DFT results

crystal	space group	case	functional	remark	result	experiment
cesium potassium rhodium fluoride CsKRhF6	P3m1, #156	under +4.5% shear between [0001] and [1-100]	OFR2	-	largest on-site spin moment 0.695 μ_B	-
nickel vanadium oxide NiVO4	Imma, #74	biaxially strained by -1.2% in the (001) plane	r²SCAN	-	largest on-site spin moment 0.871 μ_B; strain-induced change in total energy 5.517 meV per atom; average in-plane normal stress (+ tensile, − compressive) -7.309 GPa	-
nickel cobalt hafnium oxide NiCo2HfO6	R3, #146	-	r²SCAN	-	largest on-site spin moment 2.766 μ_B	-
francium chromium sulfide FrCrS2	R-3m, #166	magnetic configuration: parallel	r²SCAN	-	largest on-site spin moment 2.908 μ_B	-
NiCr2TiSe6	R3	-	MS0	-	largest on-site spin moment 2.920 μ_B	-
Ni2P2O7	C2/m, #12	-	HSE06	-	largest on-site spin moment 1.777 μ_B	-
Mn6Te5S	R3, #146	uniaxially strained by +1.6% along [11-20], zero transverse strain	r2SCAN+rVV10	-	largest on-site spin moment 4.449 μ_B	-
BaZnMnO4	Fmm2	-	HLE16	-	largest on-site spin moment 3.308 μ_B	-
Ba2MnZnO2SeS	P3m1	on the lattice of Sr2MnZnO2SeS	HSE06	-	largest on-site spin moment 4.422 μ_B	-
sodium gold cobalt oxide Na2AuCoO4	Pm, #6	biaxially strained by +2% in the (100) plane	MS1	-	largest on-site spin moment 1.677 μ_B	-
cesium barium iridium oxide Cs2BaIrO4	I-4m2, #119	-	optPBE-vdW	not the ground state	largest on-site spin moment 1.572 μ_B	-
Ta2VO6	P42/mnm	+2% biaxial strain in the (100) plane	r2SCANh	not the ground state	largest on-site spin moment 2.541 μ_B	-
cobalt iodide CoI2	-	sheet	HSE06	-	largest on-site spin moment 2.604 μ_B	-
LaCoZn3	Pm-3m	at 15 GPa	LDA	doubtful	largest on-site spin moment 0.000 μ_B	-
manganese mercury fluoride MnHgF2	C2/m, #12	biaxially strained by +3% in the (001) plane	MGGAC	-	largest on-site spin moment 4.647 μ_B	-
C14H10Br4FeS9	P-1, #2	at 2 GPa	rVV10+SOC	-	largest on-site spin moment 3.597 μ_B; maximum on-site orbital magnetic moment (absolute value) 0.071 μ_B	-
Cu2CoI4	Fmm2	+1.5% biaxial strain in the (001) plane	LDA	-	largest on-site spin moment 2.128 μ_B	-
MnAsS4	C2/m, #12	UUD spin structure	LDA	-	largest on-site spin moment 2.163 μ_B; ΔE vs. the calculation with initially parallel spins 46.27 meV per Mn atom	-
indium ruthenium aluminum oxide In2RuAlO6	R-3, #148	at the lattice parameters of Bi2RuAlO6	HSE06	-	largest on-site spin moment 0.895 μ_B	-
cesium thulium sulfide CsTmS2	R-3m, #166	biaxially strained by +2% in the (0001) plane	r²SCAN	-	largest on-site spin moment 1.826 μ_B	-
gaspéite (NiCO3)	-	[1-100] axis strained uniaxially by -1%	GGA-PBEsol	not the ground state	largest on-site spin moment 1.589 μ_B; strain-induced change in total energy 0.726 meV per atom; uniaxial stress (tension positive) -2.423 GPa	NiCO3 (R-3c): ordered moment 1.9 μB (for Ni, at 4.5 K, by neutron diffraction, on a powder)
KNiRhCl6	P312	-	HSE06	-	largest on-site spin moment 1.641 μ_B	-
K2MnS2	Ibam	-0.75% uniaxial strain along [100]	LAK	-	largest on-site spin moment 4.366 μ_B	unstrained K2MnS2 (orthorhombic K2MnS2 type, Ibam): ordered moment 2.279 μB (single crystal, for Mn, 4 K, single-crystal neutron diffraction)
Ag2UF6	P-62m	-	HSE06	-	largest on-site spin moment 1.690 μ_B	-
layered LiCrO2	R-3m, #166	magnetic moments reversed on every other (11-20) plane	GGA-PBEsol	-	largest on-site spin moment 2.233 μ_B; energy referenced to the state obtained from a ferromagnetic (FM) initial guess -131.9 meV per Cr atom	LiCrO2 (R-3m): ordered moment 2.68 μB (for Cr, give or take 0.13)
CoTa2O6	P42/mnm	-	PBEsol+U	-	largest on-site spin moment 2.651 μ_B	-
Rb2MnH4	I4/mmm	on the lattice of Rb2MgH4	r²SCAN	-	largest on-site spin moment 4.444 μ_B	-
cesium chromium fluoride Cs2CrF5	P4/mmm, #123	-	GGA-PBEsol	-	largest on-site spin moment 2.768 μ_B	-
SrCaIrGaO6	Cm, #8	[001] axis strained uniaxially by +1%	HSE06	-	largest on-site spin moment 1.235 μ_B	-
MnSe	P63/mmc	spins up-down-up-down	r²SCAN	doubtful: it relaxed to a cell whose proportions differ from the given one's by over 8%	largest on-site spin moment 4.384 μ_B; ΔE vs. the calculation with initially parallel spins -161.2 meV per Mn atom	-
PrTiGe	P4/nmm	-	GGA-PBEsol	-	largest on-site spin moment 2.034 μ_B	-
Mn2CN2O2	C2/m, #12	-	HSE06	-	largest on-site spin moment 3.657 μ_B	-